{"formula": "magnesium silicon nitride (MgSiN₂)", "sg": "#160", "xc": "PBE", "volume [Å³ per atom]": 11}
{"formula": "Ni3Cu5", "sg": "P2/m", "xc": "EAM (force field)", "volume [Å³ per atom]": 12}
{"formula": "BaHf₂O₆Pb", "sg": "#123", "case": "+0.8% biaxial strain in the (001) plane", "xc": "SevenNet-0 (machine-learned potential)", "energy relative to the unstrained cell [meV/atom]": 1.996, "mean in-plane stress, positive in tension [GPa]": 2.686}
{"formula": "O₈Si₃W", "sg": "#5", "case": "+1% uniaxial strain along [001]", "xc": "GLLB-SC", "computed band gap [eV]": 3.2}
{"formula": "ordered Ta₀.₂Nb₀.₈N", "sg": "#12", "xc": "optB88-vdW", "energy of formation [eV per atom]": -1.4}
{"formula": "2H-indium arsenide", "xc": "GFN1-xTB (tight binding)", "shear modulus (Hill average) [GPa]": 14.67, "Young's modulus (Hill average) [GPa]": 40.31, "elastic constant C11 [GPa]": 73.50, "elastic constant C12 [GPa]": 44.45, "elastic constant C13 [GPa]": 37.86, "elastic constant C33 [GPa]": 90.93, "measured": "InAs (F-43m): shear modulus 29.5 GPa (isotropic average of measured elastic constants), Young's modulus 76 GPa (polycrystal)"}
{"formula": "rhombohedral LaOF", "sg": "R-3m", "xc": "PBE", "bulk modulus [GPa]": 107}
{"formula": "cubic sodium tetraselenophosphate", "sg": "#217", "xc": "PET-OMat-S (machine-learned potential)", "remark": "without LO-TO splitting", "top optical phonon [cm⁻¹]": 393}
{"formula": "Ga3As2Sb", "sg": "Imm2", "xc": "PET-OMat-S (machine-learned potential)", "energy of formation [eV per atom]": -0.3}
{"formula": "ordered VZr₀.₅Ti₀.₅S₄", "case": "ultrathin sheet", "xc": "PBE", "mean distance to the nearest neighbour [Å]": 2.407, "height between the outermost atoms [Å]": 2.983, "lattice constant a [Å]": 3.401, "lattice constant b [Å]": 11.77, "mean distance from the V site to its 6 nearest neighbours [Å]": 2.401}
{"formula": "germanium selenide (GeSe)", "case": "ultrathin sheet", "xc": "PW91", "lowest optical phonon at the zone centre (negative if imaginary) [cm⁻¹]": 70.83}
{"formula": "Mo₂S₈TaW", "sg": "#25", "xc": "PBE+D3(BJ)", "energy of formation [eV per atom]": -1.0}
{"formula": "Ga₂Ge₃Te₆", "sg": "#160", "xc": "MS2", "density of states within about 0.4 eV of the Fermi level [states/eV per atom]": 0.307}
{"formula": "ordered MoS₀.₇₅SeTe₀.₂₅", "sg": "#6", "case": "+1% uniaxial strain along [010], other dimensions held", "xc": "PBE+D3(BJ)", "computed band gap [eV]": 0.5}
{"formula": "CoCu₃", "sg": "#123", "xc": "PBEsol", "volume [Å³ per atom]": 11}
{"formula": "Sn3SiO8", "sg": "R-3", "case": "+1% uniaxial strain along [11-20]", "xc": "vdW-DF-cx", "energy relative to the unstrained cell [meV/atom]": 0.975, "uniaxial stress, positive in tension [GPa]": 2.961}
{"formula": "InAlAsP", "sg": "Pmm2", "xc": "PBE0@PBE", "computed band gap [eV]": 2.2}
{"formula": "cuprite (cuprous oxide)", "xc": "r2SCAN", "mean electron mass [electron masses]": 0.92, "measured": "electron mass 0.99 m_e (cuprite)"}
{"formula": "GaGe₂ScTe₅", "sg": "#156", "xc": "rVV10", "computed band gap [eV]": 0.0}
{"formula": "Zn2AsI", "sg": "P3m1", "xc": "LDA", "computed smallest direct gap [eV]": 0.146}
{"formula": "C₂Mo₃N₂Nb", "sg": "#25", "xc": "PET-MAD-S 1.6 (machine-learned potential)", "lowest optical phonon at the zone centre (negative if imaginary) [cm⁻¹]": 179.4}
{"formula": "BiNa₆Sb", "sg": "#187", "case": "+1% uniaxial strain along [0001]", "xc": "PET-MAD-S 1.6 (machine-learned potential)", "volume [Å³ per atom]": 30}
{"formula": "AlAs₄Ga₅P₂", "sg": "#146", "case": "at 4 GPa", "xc": "PBEsol", "lattice constant a [Å]": 6.711, "lattice constant c [Å]": 19.19, "density [g/cm³]": 4.907, "mean distance to the nearest neighbour [Å]": 2.359, "shortest distance from Ga to its first shell of neighbours [Å]": 2.333, "longest distance from Ga to its first shell of neighbours [Å]": 2.423}
{"formula": "AgCu", "sg": "#123", "xc": "PET-OMAD-S (machine-learned potential)", "elastic constant C44 [GPa]": 68.45, "Poisson's ratio (Hill average)": 0.355, "longitudinal speed of sound in a polycrystal [km/s]": 4.290, "transverse speed of sound in a polycrystal [km/s]": 2.032, "elastic Debye temperature [K]": 282.2}
{"formula": "Cd₃Ni₄Si₃", "sg": "#6", "xc": "PBEsol", "remark": "doubtful", "lattice constant a [Å]": 5.468}
{"formula": "ordered CsAuI₁.₅Cl₁.₅", "sg": "#42", "xc": "PBE", "longest distance from Au to its first shell of neighbours [Å]": 2.684}
{"formula": "Ga5P2As2Sb", "sg": "I-4m2", "xc": "PET-OMAD-S+D3(BJ) (machine-learned potential)", "volume [Å³ per atom]": 22}
{"formula": "GeMg₂O₆Ti", "sg": "#146", "xc": "HSE06", "computed band gap [eV]": 4.8}
{"formula": "Br₆Cs₃Lu", "sg": "#225", "case": "at 0.5 GPa", "xc": "PBEsol", "volume [Å³ per atom]": 43}
{"formula": "MgSe", "sg": "P63mc", "xc": "PBE", "mean electron mass [electron masses]": 0.19}
{"formula": "AlBN₂", "sg": "#156", "xc": "PBEsol", "hole mass (harmonic mean over directions) [m_e]": 0.836}
{"formula": "B2 CoAl", "sg": "Pm-3m", "xc": "RPBE", "density of states within about 0.2 eV of the Fermi level [states/eV per atom]": 0.445}